| compound | space group | theory | remark | cell volume per atom [Å3/atom] | observed |
|---|---|---|---|---|---|
| Sn2PtSSe5 | Cm | rev-vdW-DF2 | - | 24.8 | - |
| Mg$_{2}$ZnCl$_{6}$ | C2/m | MACE-MPA-0+D3(BJ) (machine-learned potential) | - | 21.6 | - |
| ZrTa2C3 | P-3m1 | PBEsol | - | 11.5 | - |
| HfSnSi$_{2}$O$_{8}$ | I$\bar{4}$m2 | PBEsol | - | 10.7 | - |
| ZrPbO4 | I41/amd | SevenNet-l3i5 (machine-learned potential) | - | 14.1 | - |
| Pb$_{2}$ZrTiO$_{6}$ | P4mm | LDA+U | - | 13.0 | - |
| brucite MgH2O2 | P-3m1 | PBEsol+D3 | - | 7.5 | volume 8.20 Å³/atom (diffraction) |
| InAlO3 | R3c | PBE+D3 | - | 10.4 | - |
| SrCu$_{2}$Sb$_{2}$ | P4/nmm | PBEsol | - | 21.8 | - |
| monoclinic InGaO$_{3}$ | - | PET-MAD-S 1.6 (machine-learned potential) | - | 12.3 | InGaO3 (P63/mmc): volume 11.42 Å³/atom (diffraction) |
| AsP | P2$_{1}$ | PET-MAD-S 1.6+D3(BJ) (machine-learned potential) | doubtful: it relaxed to a cell whose proportions differ from the given one's by over 8% | 21.6 | - |
| Ga$_{2}$TeSe | P3m1 | PBE+D3(BJ) | - | 27.1 | - |
| HfTa$_{2}$O$_{6}$ | P$\bar{3}$m1 | SevenNet-0 (machine-learned potential) | - | 10.6 | - |
| MoC | F-43m | PET-MAD-S 1.6 (machine-learned potential) | - | 12.8 | - |
| InGaScAlO6 | Cm | MACE-MPA-0 (machine-learned potential) | - | 12.2 | - |
| Ta | Im$\bar{3}$m | PBE | - | 18.3 | volume 18.06 Å³/atom (diffraction) |